Calculated properties

rev-vdW-DF2 run on MgTe2 (space group P-3m1), (0001) surface finished: work function = 5.17 eV
r²SCAN+U run on β-NaO3V finished: mass density = 2.82 g/cm^3, ΔE vs. competing phases = 60 meV/atom; vs experimental value: density = 2.92 g/cm³ (β, metamunirite, calculated from unit cell, X-ray)
vdW-DF-cx run on As3Se2 (space group R-3m), (01-12) surface finished: work function = 4.78 eV
r²SCAN with spin-orbit coupling, by independent particles and with the shift to HSE06's gap run on LaMoS12Ta3W2 (space group P21/m), gap: HSE06, wavelength: 343, thickness: 500 finished: polarization-dependent absorption edge shift including spin-orbit effects = 0.14 eV, absorption coefficient at 343 nm with SOC = 51.43 per μm, upper limit of solar power conversion efficiency (PCE) for a 500 nm film with SOC included = 25.8 %, high-frequency dielectric constant in the independent-particle approximation with spin-orbit coupling = 9.98
r²SCAN+U+rVV10 run on KNi4O8 (space group R-3m) finished: mass density = 3.86 g/cm^3
DFT (r2SCAN) run on As3GeHf4S3SeSi8Ta4 (space group P4mm) finished: mass density = 8.89 g/cm^3, ΔE vs. competing phases = 86 meV/atom, E_coh = 5.72 eV/atom, DOS at the Fermi level = 0.24 per eV per atom
r²SCANh run on Hf8O37SZr12 (space group P1) finished: magnetization M = 0.00 μB/atom
r²SCAN+rVV10 run on SO2F2 (space group Fmm2), (010) surface finished: valence band maximum below the vacuum level = 8.88 eV
DFT (r2SCAN) run on Ba3AgCdS3F3 (space group Pmm2) finished: volume = 22.7 Å³ per atom
r²SCAN+rVV10 run on BiF2I (space group P3m1) finished: mass density = 6.72 g/cm^3, E_coh = 3.26 eV/atom
a search for hops corrected in HSE06 (with a learned potential, which alone relaxed some or all structures) run on CrO3Y (space group Pnma) (remark: here with no correction for the supercell's size) finished: O vacancy migration barrier along the lowest-energy path (HSE06) = 0.96 eV
DFT (r2SCAN) run on CoMnPt2 (space group P2/m) finished: formation energy from the elements = -0.43 eV/atom
hybrid DFT (HSE06) run on Ho15Ga29Sb (space group Cm) finished: volume = 20.8 Å³ per atom
r²SCAN+rVV10 run on AcI3 (space group P21/m) finished: mass density = 5.83 g/cm^3, ΔE vs. competing phases = 32 meV/atom, E_coh = 3.86 eV/atom
r²SCAN+rVV10 run on GaGe7Sc3TeZr6 (space group Pmmn) finished: magnetization M = 0.00 μB/atom
DFT (r2SCAN) run on Al14BCo16Si (space group Cmmm) finished: shear modulus G = 121 GPa, E-modulus = 300 GPa
DFT (r2SCAN) run on O12P8W (space group R-3m) finished: volume = 14.3 Å³ per atom
DFT (r2SCAN) run on Ag2Pt (space group P-3m1) finished: volume = 16.3 Å³ per atom
RPBE run on La2Os3Rh (space group P63/mmc), (0001) surface, slab: large finished: nitrogen adsorption energy calculated with the RPBE functional = -0.44 eV, oxygen adsorption energy calculated with the RPBE functional = -0.72 eV, DFT-RPBE ΔΔE_ads(N − O) = 0.29 eV
band alignment in G0W0 (on r²SCAN's bands) run on O8SnTi3 (space group P2), (10-1) surface (remark: a learned potential puts a cut that couldn't be used 0.43 J/m² lower) finished: ionization energy (G0W0) = 9.47 eV, one-shot GW electron affinity at the most stable facet = 5.28 eV
r²SCAN+U run on Al2MnO4 spinel finished: shear modulus G = 84 GPa, E-modulus = 221 GPa; vs experimental value: shear modulus = 88.7 GPa (single crystal, Brillouin scattering)
DFT (r2SCAN) run on As2GaKO7 (space group P-1) finished: magnetization M = 0.00 μB/atom
r²SCAN+rVV10 run on ordered MgTe0.8S0.2 (space group I-4m2) finished: mass density = 3.57 g/cm^3, ΔE vs. competing phases = 38 meV/atom, E_coh = 3.34 eV/atom
DFT (r2SCAN) run on Pd6HgAl (space group Fm-3m), (111) surface (remark: on the Pd3Al side of (111), nearest to Al and Pd) finished: r2SCAN activation energy for H2O dissociation from the gas phase = 0.12 eV, r2SCAN H2O* dissociation barrier = 0.49 eV, DFT-r2SCAN transition-state energy for bond cleavage in H2O = 0.12 eV, r2SCAN final-state (FS) energy of H2O split into neighbouring adsorbates = -0.88 eV
DFT (r2SCAN) run on Ac3Ge13Os4 (space group I-4m2), (101) surface finished: surface formation energy = 0.88 J/m2
hybrid DFT (HSE06) run on Cu5GeNiSn (space group Pm) finished: calculated E_gap = 0.00 eV
the study of doping limits (r²SCAN+rVV10, against HSE06's band edges) run on Ge4InKS4Se6 (space group C2221) finished: n-type pinning energy below the CBM = 1.01 eV
r²SCAN+rVV10 run on V3Si5As (space group C2), (001) surface finished: surface formation energy = 2.10 J/m2
r²SCAN+rVV10 run on InLiSSe (space group P-3m1) finished: volume = 24.0 Å³ per atom
DFT (r2SCAN) run on AgTiO2F (space group Ima2) finished: hole self-trapping energy = 0.60 eV, single-particle level of the hole polaron measured from the VBM = 1.55 eV
r²SCAN+rVV10 run on WMoSe4 (space group Pm) finished: B0 = 50 GPa
DFT (r2SCAN) run on YMoS3 (space group R-3) finished: magnetization M = 0.00 μB/atom